Simulation summary

Calculations on tetragonal hafnium oxide with DFT (LDA) yield a cell volume per atom of 11 Å³ per atom. In the lab, HfO2 (P21/c) shows a volume of 11.53 Å³/atom (diffraction).
With DFT (LDA), we obtain for C3Ge5 (#215) an E_f of 0.6 eV per atom.
Calculations on the (110) surface of YScInN3 (I4mm) (4.7 Å film) with DFT-PBEsol yield an ionization potential of 3.6 eV.
With WC, we obtain for the (11-20) surface of B3PAsSb (P3m1) (6.8 Å film) an ionization potential of 5.0 eV.
Calculations on the (11-20) surface of ferroelectric LiNbO3 (R3c) (5.2 Å film) with DFT-PBE yield an ionization potential of 6.8 eV.
With DFT-PBEsol, we obtain for a neutral Ti monovacancy (VTi) (site 1 of 2) in HfSi8Ti2W (#6) (24-atom host supercell, chemical potentials taken from the elemental phases) (remark: doubtful: it includes the strain energy of another functional's geometry) an E_f of 2.1 eV.
Calculations on LiNaNbO6Sb (#146) with PBE+rVV10L yield a computed energy gap of 2.6 eV.
Calculations on a two-dimensional crystal of brucite H2MgO2 (#164) (2-layer stack) with PBE+D3 yield an ionization potential of 4.5 eV.
Calculations on BaCaO4Ru (#107) with DFT-r2SCAN yield a density of states within about 0.4 eV of the Fermi energy of 0.243 states/eV per atom, a spin polarization near EF of -75.64 % and a largest atomic spin magnetic moment of 1.098 μ_B.
With DFT-PBE, we obtain for the (0 1 0) orthorhombic magnesium silicon nitride surface (16.2 Å thin film) a CBM depth below vacuum of 2.4 eV.
Calculations on the (100) surface of CoNiAl2 (P21) (13.7 Å film) with r2SCAN+rVV10 yield a work function Φ of 4.7 eV.
With DFT (LDA), we obtain for the (110) surface of Cs2PtH3F3 (Fmm2) (12.4 Å film) a CBM depth below vacuum of 3.3 eV.
Calculations on the (1 1 0) L10-ordered GaMn surface (11.3 Å thin film) with DFT-PBEsol yield a work function Φ of 4.6 eV.
Calculations on Sb on the As site (SbAs) in AsGaMo (#42) (biaxial ε∥ = +0.8% on (110), 20% Sb) with rev-vdW-DF2 yield a density of states within about 0.4 eV of the Fermi energy of 0.280 states/eV per atom.
With DFT (LDA), we obtain for the (10-10) Al5W surface (#182) (8.4 Å thin film) a computed energy gap of 0.0 eV.
With DFT-PBEsol, we obtain for the (1 0 0) epsilon-Au3In surface (7.1 Å thin film) a surface energy per unit area of 0.8 J m⁻².
Calculations on the (0001) GaMoSi surface (#153) (13.2 Å thin film) with DFT-PBE yield a mean NN distance of 2.575 Å, an extent of the slab's atomic coordinates along the surface normal of 11.31 Å and a smallest interatomic separation of 2.488 Å.
With HSE06+D3(BJ)-ATM, we obtain for Li4OS (#123) a computed energy gap of 3.8 eV.
With DFT-PBEsol, we obtain for rutile iridium oxide a cell volume per atom of 11 Å³ per atom. In experiments on it, the volume is 10.68 Å³/atom (diffraction).
With DFT-PBEsol, we obtain for the (001) surface of CuAl4 (Immm) (21.1 Å film) a density of states within about 0.2 eV of the Fermi energy of 0.388 states/eV per atom.
Calculations on Cl substituting for S in Ni2TlS2 (I4/mmm) (1 in 10) with DFT-PBE yield a density of states within about 0.4 eV of the Fermi energy of 0.668 states/eV per atom.
With DFT-PBE, we obtain for the (11-20) surface of GaAl2P3 (P3m1) (3.9 Å film) an ionization potential of 5.9 eV.
With DFT-PBE, we obtain for the (0 0 1) monoclinic Cr3S4 surface (5.4 Å thin film) a mean NN distance of 2.188 Å, an extent of the slab's atomic coordinates along the surface normal of 4.298 Å and a smallest interatomic separation of 2.129 Å.
Calculations on the (110) surface of rock-salt BaS (Fm-3m) (13.7 Å film) with DFT-PBEsol yield an ionization potential of 3.9 eV. Experimentally, BaS (cubic, Fm-3m) has an ionisation energy of 4.9 eV (298 K, photoelectric threshold).